{"compound": "orthorhombic Sr2HfTiO6", "space_group": "No. 25", "method": "SevenNet-l3i5 (machine-learned potential)", "average volume per atom [Å³/atom]": 13.4}
{"compound": "Bi2Pd", "space_group": "I4/mmm", "expt.": "volume = 24.46 Å³/atom (diffraction)", "method": "PET-OMat-S (machine-learned potential)", "average volume per atom [Å³/atom]": 25.7}
{"compound": "hexagonal CrSe2", "space_group": "No. 194", "method": "r2SCAN+rVV10", "average volume per atom [Å³/atom]": 19.0}
{"compound": "In2GaAlO6", "space_group": "R3", "method": "MACE-MPA-0 (machine-learned potential)", "average volume per atom [Å³/atom]": 11.0}
{"compound": "monoclinic Ta2NbSe2Te4", "space_group": "No. 8", "system": "-1.5% uniaxial strain along [001]", "method": "optB88-vdW", "average volume per atom [Å³/atom]": 26.2}
{"compound": "Pb3Si5", "space_group": "Amm2", "method": "AM05", "average volume per atom [Å³/atom]": 26.8}
{"compound": "Ru2PtCuAl2", "space_group": "P4/mmm", "method": "GGA-PBEsol", "average volume per atom [Å³/atom]": 13.2}
{"compound": "hexagonal ZrRuSi", "space_group": "No. 189", "system": "at 3 GPa", "expt.": "ZrRuSi (P-62m) at ambient pressure: volume = 15.78 Å³/atom (diffraction)", "method": "MACE-MPA-0 (machine-learned potential)", "average volume per atom [Å³/atom]": 15.9}